Simulation summary

We ran hybrid DFT (HSE06) on ScGe2SbS5 (space group #156) and found that its calculated bandgap energy is 1.07 eV.
We ran RPBE on MoRh (space group #65) (fixed MoAg cell) and found that its calculated bandgap energy is 0.00 eV. As measured, unstrained MoRh (phase not stated) has a band gap of 0 eV (a metal, no gap).
When Ti2Co2NiSi4 (space group #156) is calculated with SCAN, the calculated bandgap energy is 0.00 eV.
We ran DFT (LDA) on Sr2CuCl4I2 (space group #139) (at a pressure of 1.5 GPa) and found that its calculated bandgap energy is 0.00 eV.
When Ba3P2O8 (space group R-3m) is calculated with DFT-PBE, the calculated bandgap energy is 5.37 eV.
When Be2YN2Cl (space group P-6m2) (-1.6% biaxial strain in the (0001) plane) is calculated with GW (G₀W₀@PBE), the calculated bandgap energy is 2.55 eV.
When Ge2SSe (space group C2/m) is calculated with HSE06@PBE, the calculated bandgap energy is 0.00 eV. Experiment gives Ge2SSe (alloy, Pnma) a band gap of 1.38 eV (polarised absorption and photoreflectance).
When Au3In2Ag (space group #12) (at a pressure of 4 GPa) is calculated with DFT-PBEsol, the calculated bandgap energy is 0.00 eV.
We ran HSE06@PBE on HfZrS4 (space group #115) and found that its calculated bandgap energy is 1.83 eV.
We ran DFT (LDA) on CsKCa2As2 (space group #47) and found that its calculated bandgap energy is 0.00 eV.
We ran AM05 on WO3 (space group #113) (+0.75% biaxial strain parallel to (001)) and found that its calculated bandgap energy is 1.35 eV. In experiments on unstrained WO3 (phase not stated), the band gap is 2.8 eV (orthorhombic).
When Ca2TiMoO6 (space group #225) is calculated with DFT (LDA), the calculated bandgap energy is 0.00 eV.